{"formula": "HfMn3Co3Ni", "sg": "R-3m", "xc": "DFT (r2SCAN)", "volumetric mass density [g cm⁻³]": 9.31, "E_compound − E_competing phases [meV atom⁻¹]": 26, "cohesion energy [eV atom⁻¹]": 4.64, "total density of states (TDOS) at EF [per eV per atom]": 0.23}
{"formula": "CaRu2O6", "sg": "Pnma", "xc": "DFT (r2SCAN)", "bulk elastic modulus [GPa]": 151}
{"formula": "Mo2O3", "sg": "R-3c", "xc": "r²SCAN+U", "computed band gap [eV]": 2.86}
{"formula": "Sr2MgMn2As2O2(116) slab", "sg": "I4/mmm", "xc": "DFT (r2SCAN)", "specific surface energy [J/m^2]": 1.18}
{"formula": "MgSc3GeN5", "sg": "P1", "xc": "DFT (r2SCAN)", "net spin moment [μ_B/atom]": 0.00}
{"formula": "SrC2", "sg": "P2", "experiment": "SrC2 (tetragonal, I4/mmm): formation enthalpy = -84.5 kJ/mol (298 K)", "xc": "DFT (PBEsol)", "enthalpy of formation [eV atom⁻¹]": 0.04}
{"formula": "Cu3VS3", "sg": "C2/m", "xc": "r²SCAN+rVV10", "enthalpy of formation [eV atom⁻¹]": -0.53}
{"formula": "RuSiO4", "sg": "P-421m", "xc": "DFT (r2SCAN)", "max. atomic moment [μB]": 0.96, "magnetization [T]": 0.00, "ferromagnetic stabilization energy relative to the lowest competing magnetic order [meV per magnetic atom]": -159}
{"formula": "BePdF6", "sg": "P21/c", "xc": "hybrid DFT (HSE06)", "computed smallest direct gap [eV]": 3.74}
{"formula": "MnAlSi2", "sg": "Pnma", "xc": "DFT (r2SCAN)", "enthalpy of formation [eV atom⁻¹]": -0.09}
{"formula": "Fe6Sn", "sg": "R-3m", "xc": "DFT (r2SCAN)", "net spin moment [μ_B/atom]": 2.24}
{"formula": "Ge6AsTe6Br3", "sg": "R3m", "xc": "hybrid DFT (HSE06)", "computed band gap [eV]": 1.05}
{"formula": "Bi2Cd5O8", "sg": "I4/mmm", "xc": "DFT (r2SCAN)", "volumetric mass density [g cm⁻³]": 8.46, "E_compound − E_competing phases [meV atom⁻¹]": 143, "cohesion energy [eV atom⁻¹]": 3.30, "total density of states (TDOS) at EF [per eV per atom]": 0.01}
{"formula": "SiO2(111) slab", "sg": "I-43m", "experiment": "SiO2 (phase not stated): mean surface energy = 0.2577 J/m² (powder, filler surface in air, sum of dispersion and polar components, gravimetric wetting measurement)", "xc": "r²SCAN+rVV10", "remark": "may be polar", "specific surface energy [J/m^2]": 1.21}
{"formula": "Sr2RhO5", "sg": "Pnma", "xc": "DFT (r2SCAN)", "bulk elastic modulus [GPa]": 98}
{"formula": "Ca4TiO5", "sg": "P1", "xc": "r²SCAN+U", "V/N [Å^3/atom]": 13.2}
{"formula": "Li3O", "sg": "Fd-3m", "xc": "DFT (r2SCAN)", "volumetric mass density [g cm⁻³]": 1.04, "E_compound − E_competing phases [meV atom⁻¹]": 141, "cohesion energy [eV atom⁻¹]": 3.24, "total density of states (TDOS) at EF [per eV per atom]": 0.04}
{"formula": "TiMo2Be2C4", "sg": "R-3m", "xc": "DFT (r2SCAN)", "volumetric mass density [g cm⁻³]": 6.29, "cohesion energy [eV atom⁻¹]": 6.42, "total density of states (TDOS) at EF [per eV per atom]": 0.065}
{"formula": "SrCuSb2O5", "sg": "P-31m", "xc": "DFT (r2SCAN)", "computed band gap [eV]": 0.00}
{"formula": "Mn2Hf3MoN3", "sg": "Cmme", "xc": "DFT (PBEsol)", "V/N [Å^3/atom]": 11.9}
{"formula": "alpha-Co3Sn2", "xc": "DFT (r2SCAN)", "volumetric mass density [g cm⁻³]": 8.99, "E_compound − E_competing phases [meV atom⁻¹]": 97, "cohesion energy [eV atom⁻¹]": 4.04, "total density of states (TDOS) at EF [per eV per atom]": 0.63}
{"formula": "Fe3BeSi2", "sg": "P-3m1", "xc": "DFT (r2SCAN)", "modulus of rigidity [GPa]": 144.3, "Young's modulus [GPa]": 358}
{"formula": "Sc2O3", "sg": "R-3", "experiment": "Sc2O3 (Ia-3): cohesive energy = 7.03 eV per atom (with the zero-point motion left in, extrapolated to 0 K, from enthalpies of formation and atomisation); Sc2O3 (body-centred cubic, Ia-3): density = 3.864 g/cm³", "xc": "DFT (r2SCAN)", "volumetric mass density [g cm⁻³]": 3.84, "cohesion energy [eV atom⁻¹]": 7.14}
{"formula": "K3BI6(11-2) slab", "sg": "C2/m", "xc": "DFT (r2SCAN)", "remark": "perhaps lowered by a distortion", "specific surface energy [J/m^2]": 0.07}